Calculated properties

PBE run on β-Ag8SnSe6 (remark: it relaxed far from the starting structure) finished: volume per atom = 24 Å³/atom; vs lab value: volume = 22.80 Å³/atom (diffraction)
LDA run on wurtzite CdS finished: effective isotropic shear modulus μ = 18.3 GPa, effective isotropic Young modulus Y = 50.5 GPa, ν (polycrystalline) = 0.376, C11 = 93.6 GPa, C12 = 58.2 GPa, C13 = 50.6 GPa; vs lab value: shear modulus = 15 GPa, Young's modulus = 45 GPa, Poisson's ratio = 0.364 (isotropic average of measured elastic constants), C11 = 84.31 GPa (wurtzite, single crystal, 300 K, adiabatic), C12 = 53.2 GPa, C13 = 46.4 GPa (hexagonal (6mm), single crystal)
r2SCAN+D4 run on Cr2SiO4 (space group Fddd) finished: formation energy per atom = -2.4 eV/atom
AM05 run on chalcopyrite ZnGeAs2 (space group I-42d) finished: volume per atom = 22 Å³/atom; vs lab value: volume = 22.40 Å³/atom (diffraction)
vdW-DF3-opt2 run on Mn3Al2Si3O12 (space group Ia-3d) finished: bulk elastic modulus = 167 GPa; vs lab value: bulk modulus = 177.6 GPa (isothermal)
B3LYP run on D019 Mn3Ge finished: total magnetic moment per atom = 1.0 Bohr magnetons per atom; vs lab value: Mn3Ge (D0_22, I4/mmm): saturation moment per atom = 0.23 μB (298 K, composition Mn3.4Ge)
LAK run on NaCl-type YbS finished: a = 5.633 Å; vs lab value: a = 5.677 Å
PBEsol+U run on spinel CdCr2Se4 (space group Fd-3m) (remark: on the crystal relaxed again in that, with a U of 2.8 eV on Cr) finished: ion-clamped dielectric constant = 11.9; vs lab value: electronic permittivity = 11 (spinel, 295 K)
HISS run on GaNb4S8 (space group F-43m), at the r2SCAN geometry finished: calculated energy gap = 0.0 eV; vs lab value: band gap = 0.13 eV (cubic lacunar spinel, single crystal, 300 K, infrared reflectivity)
r2SCAN+D4 run on FeGe(OH)6 (space group P1) finished: effective isotropic shear modulus μ = 52.7 GPa, effective isotropic Young modulus Y = 132 GPa, ν (polycrystalline) = 0.251
r2SCAN+D4 run on MgAl2O4 spinel finished: maximum phonon frequency at Γ with the non-analytical term correction = 861 cm-1
PBE run on face-centered cubic Pd finished: volume per atom = 15 Å³/atom; vs lab value: volume = 14.71 Å³/atom (diffraction)
rev-vdW-DF2 run on fcc Sr finished: bulk elastic modulus = 12 GPa; vs lab value: bulk modulus = 11.6 GPa (298 K, isothermal)
r2SCANh run on Ba6BiB3S12 (space group P21/c) finished: volume per atom = 26 Å³/atom; vs lab value: volume = 25.68 Å³/atom (293 K, diffraction)
PBE0 run on CeOs4P12 (space group Im-3) finished: volume per atom = 15 Å³/atom
r²SCAN run on rhombohedral TiF3 (space group R-3c) finished: a = 5.350 Å, lattice constant c = 13.810 Å; vs lab value: a = 5.44, c = 13.61 Å (VF3 type)
vdW-DF-cx run on CsErZnSe3 (space group Cmcm) finished: a = 4.083 Å, length of lattice vector b = 15.749 Å, lattice constant c = 10.752 Å; vs lab value: a = 4.117, b = 15.816, c = 10.857 Å (153 K, diffraction, on the paper's own axes)
HSE06 run on CsNbB2O6 (space group Pmn21), at the r2SCAN geometry finished: calculated minimum direct energy gap = 5.08 eV
revPBE run on Ba2YbTaO6 (space group Fm-3m) finished: formation energy per atom = -2.8 eV/atom
optB86b-vdW run on zinc-blende InSb (space group F-43m) finished: formation energy per atom = -0.1 eV/atom; vs lab value: formation enthalpy = -30.5 kJ/mol (zincblende, 300 K)
B3LYP run on zinc-blende AlP finished: formation energy per atom = -1.0 eV/atom; vs lab value: formation enthalpy = -166.5 kJ/mol (single crystal, 298 K)
HSE06 run on HgIn2S4 (space group Fd-3m) finished: calculated energy gap = 1.4 eV; vs lab value: band gap = 2.0 eV (spinel)
PBEsol run on Na2In2GeS6 (space group Cc) finished: formation energy per atom = -0.8 eV/atom
rVV10 run on cotunnite-type SrH2 (space group Pnma) finished: volume per atom = 15 Å³/atom; vs lab value: volume = 14.93 Å³/atom (293 K, diffraction)